Calculated properties

C₁₀H₆O₆ [#15], at 3 GPa
functional: DD-PBE0
calculated minimum direct band gap: 4.354 eV

Au₂WS₄ [#121]
functional: HSE12
calculated minimum direct band gap: 2.147 eV

Cs₂ZrBr₅Cl [#107]
functional: HSE
calculated minimum direct band gap: 4.036 eV

C₈O₄Te₂ [#58], +3% biaxial strain in the (001) plane
functional: mBJ
calculated minimum direct band gap: 1.766 eV

W₄Se₅Te₃ [#8]
functional: HSE06@PBE
calculated minimum direct band gap: 1.459 eV

Pb2ScBiO6 [R-3], +1.5% uniaxial strain along [0001], other dimensions held
functional: HSE12
calculated minimum direct band gap: 3.142 eV

Mg₂BeZn₂Te₅ [#119]
functional: HSE
calculated minimum direct band gap: 2.744 eV

Sn3Ge2Si7 [P3m1], +1% biaxial strain in the (11-20) plane
functional: HISS+SOC
calculated minimum direct band gap: 0.825 eV

Cs₃ScF₆ [#225]
functional: B1WC
calculated minimum direct band gap: 8.268 eV

HfW₂S₈ [#164]
functional: PBE0
calculated minimum direct band gap: 2.056 eV

GeCu₂O₄ [#15]
functional: HSE
calculated minimum direct band gap: 3.856 eV
max. atomic spin moment ms: 0.738 Bohr magnetons
lab value: GeCu2O4 (I41/amd): ordered moment = 0.89 μB (for Cu, 2 K, neutron powder diffraction)

LaScO3 [R-3c]
functional: r²SCAN
calculated minimum direct band gap: 4.632 eV
lab value: LaScO3 (Pnma): band gap = 6.0 eV (onset of optical conductivity)

C₁₀H₆S₂ [#2], at 1 GPa
functional: r²SCAN
calculated minimum direct band gap: 2.470 eV

Na₃GaI₄ [#139], +3% uniaxial strain along [110], other dimensions held
functional: HSE
calculated minimum direct band gap: 2.844 eV
strain energy: 2.456 meV per atom
uniaxial stress (+ tensile, − compressive): 0.730 GPa

MgPb₂Sn₂Te₅ [#160]
functional: vdW-DF-C09
calculated minimum direct band gap: 0.499 eV

SrCaY4O8 [Amm2], -2.4% biaxial strain in the (001) plane
functional: mTASK
calculated minimum direct band gap: 4.924 eV